Simulation summary

Zr4Y3O12F (R3) was studied in hybrid DFT (HSE06), where its average volume per atom equals 12.2 Å³/atom. RuLaSi2 (Cmcm) was studied in DFT (r2SCAN), where its average volume per atom equals 19.2 Å³/atom. Within DFT (r2SCAN), Sc15FeO24 (R-3) is found to have an average volume per atom of 11.8 Å³/atom. MgSiN2 (R-3m) was studied in DFT (r2SCAN), where its average volume per atom equals 8.4 Å³/atom. Within DFT (r2SCAN), OsMo5Si12 (C2/m) is found to have an average volume per atom of 13.3 Å³/atom. Within DFT (r2SCAN), Ti3CO2 (Fddd) is found to have an average volume per atom of 9.9 Å³/atom. Al3YC3 (P63/mmc) was studied in DFT (r2SCAN), where its average volume per atom equals 12.5 Å³/atom. Within DFT (r2SCAN), inverse Heusler NiFe2Si is found to have an average volume per atom of 11.1 Å³/atom. WCsNSe2 (Pbcm) was studied in r2SCAN+rVV10, where its average volume per atom equals 29.2 Å³/atom. Within r2SCAN+rVV10, TaAgS2 (P63mc) is found to have an average volume per atom of 17.8 Å³/atom. Within r2SCAN+rVV10, KLiBa2O2F4 (Cmc21) is found to have an average volume per atom of 16.9 Å³/atom. Li3Ga7N8 (Pmc21) was studied in DFT (r2SCAN), where its average volume per atom equals 10.9 Å³/atom. Within DFT (r2SCAN), MoO3 (P-62m) is found to have an average volume per atom of 15.3 Å³/atom. When MoO3 (Pnma) is measured, the volume is 12.69 Å³/atom (diffraction). Within rev-vdW-DF2, 4Hc-TaSe2 (P63mc) is found to have an average volume per atom of 21.9 Å³/atom. In the lab, it shows a volume of 21.75 Å³/atom (diffraction). HfSe5 (Cmcm) was studied in r2SCAN+D4, where its average volume per atom equals 26.3 Å³/atom. Within DFT (r2SCAN), Ag2HgSiSe2S2 (C2) is found to have an average volume per atom of 23.9 Å³/atom. Within DFT (r2SCAN), Ba6Ag5Te9 (Cm) is found to have an average volume per atom of 36.5 Å³/atom. CeThO4 (R-3m) was studied in DFT (r2SCAN), where its average volume per atom equals 14.0 Å³/atom. Within DFT (r2SCAN), Nb2O3 (R-3c) is found to have an average volume per atom of 11.6 Å³/atom. Within r2SCAN+U+rVV10, CuBiO2 (P2/c) is found to have an average volume per atom of 17.8 Å³/atom. Ti6ScNaN8 (Fm-3m) was studied in DFT (r2SCAN), where its average volume per atom equals 9.8 Å³/atom. Within DFT (r2SCAN), BiAgSe2 (Fd-3m) is found to have an average volume per atom of 24.9 Å³/atom. As measured, BiAgSe2 (R-3m) has a volume of 24.77 Å³/atom (diffraction). Na2Te2O7 (Imma) was studied in DFT (r2SCAN), where its average volume per atom equals 12.4 Å³/atom. Al4MgGeN6 (P21) was studied in DFT (r2SCAN), where its average volume per atom equals 10.8 Å³/atom. W31CoN48 (Cm) was studied in DFT (r2SCAN), where its average volume per atom equals 10.8 Å³/atom. ZrCuKSe3 (Cmcm) was studied in r2SCAN+rVV10, where its average volume per atom equals 23.7 Å³/atom. Within DFT (r2SCAN), AlHg2Pd2 (I4/mmm) is found to have an average volume per atom of 17.4 Å³/atom. Y2Pd3Hg5Te2 (Amm2) was studied in DFT (r2SCAN), where its average volume per atom equals 22.8 Å³/atom. Within r2SCAN+rVV10, Hf2Y3RbO9 (P21/m) is found to have an average volume per atom of 14.0 Å³/atom. NiMg4O5 (Fdd2) was studied in DFT (r2SCAN), where its average volume per atom equals 9.4 Å³/atom. CaBaH4 (P4/nmm) was studied in DFT (r2SCAN), where its average volume per atom equals 15.8 Å³/atom. MgBa2S3 (Pnma) was studied in DFT (r2SCAN), where its average volume per atom equals 28.0 Å³/atom.